{"formula": "trigonal Ga₂SbNAs₂", "sg": "P3m1, #156", "xc": "vdW-DF2", "calculated bandgap [eV]": 0.00}
{"formula": "monoclinic HgSb₂SeSCl₂", "sg": "Cm, #8", "case": "+2% biaxial (100) strain at constant perpendicular cell length", "xc": "PBEsol+D3", "calculated bandgap [eV]": 1.09}
{"formula": "tetragonal W₆PtRh", "sg": "P4/mmm, #123", "case": "uniaxially strained by +2% along [001], zero transverse strain", "xc": "r²SCAN", "calculated bandgap [eV]": 0.00}
{"formula": "orthorhombic Pb₂Sn₂S₃Te", "sg": "Pmm2, #25", "xc": "PBEsol", "calculated bandgap [eV]": 0.00}
{"formula": "tetragonal Y₂Mn₃CoGa₄", "sg": "P-4m2, #115", "case": "constrained to the Y₂Mn₃CoSi₄ lattice", "xc": "PBEsol+DMFT", "calculated bandgap [eV]": 0.00}
{"formula": "rhombohedral TaWMoN₃", "sg": "R3, #146", "case": "-0.75% strain applied along the [0001] axis", "xc": "r²SCAN", "calculated bandgap [eV]": 0.00}
{"formula": "monoclinic Al₂InGa₅As₇Sb", "sg": "Pm, #6", "case": "uniaxially strained by +1% along [001], zero transverse strain", "xc": "r²SCAN", "calculated bandgap [eV]": 0.00}
{"formula": "rhombohedral Al₂PAs", "sg": "R3m, #160", "case": "-2.4% biaxial (10-10) strain at constant perpendicular cell length", "xc": "evGW0@r2SCAN", "calculated bandgap [eV]": 2.00}
{"formula": "trigonal InTe₂", "sg": "P-3m1, #164", "case": "(10-10) plane strained biaxially by -0.5%", "xc": "HSE06", "calculated bandgap [eV]": 0.00}
{"formula": "FePt4Zn", "sg": "P4/mmm", "xc": "SOGGA11", "calculated bandgap [eV]": 0.00}
{"formula": "In7GaSb8", "sg": "P-4m2", "case": "-1.6% uniaxial strain along [110]", "xc": "PBEsol", "calculated bandgap [eV]": 0.00}
{"formula": "rhombohedral ZnAl₂Se₄", "sg": "R-3m, #166", "experiment": "ZnAl2Se4 (I-4): band gap 3.52 eV (13 K, optical energy gap)", "xc": "rev-vdW-DF2", "calculated bandgap [eV]": 0.84}
{"formula": "monoclinic Mn₂Ru₅RhGa₄", "sg": "Cm, #8", "case": "(010) plane strained biaxially by +3%", "xc": "TASK", "remark": "not the ground state", "calculated bandgap [eV]": 0.00}
{"formula": "cubic Tl₂SnCl₆", "sg": "Fm-3m, #225", "case": "(001) plane strained biaxially by -0.75%", "xc": "PBEsol", "calculated bandgap [eV]": 2.23}
{"formula": "orthorhombic Ba₂Ga₂O₅", "sg": "Ima2, #46", "case": "constrained to the Ba₂In₂O₅ lattice", "xc": "r²SCAN", "calculated bandgap [eV]": 0.95}
{"formula": "tetragonal Cd₂TiO₄", "sg": "P4₃22, #95", "xc": "r²SCAN", "calculated bandgap [eV]": 2.35}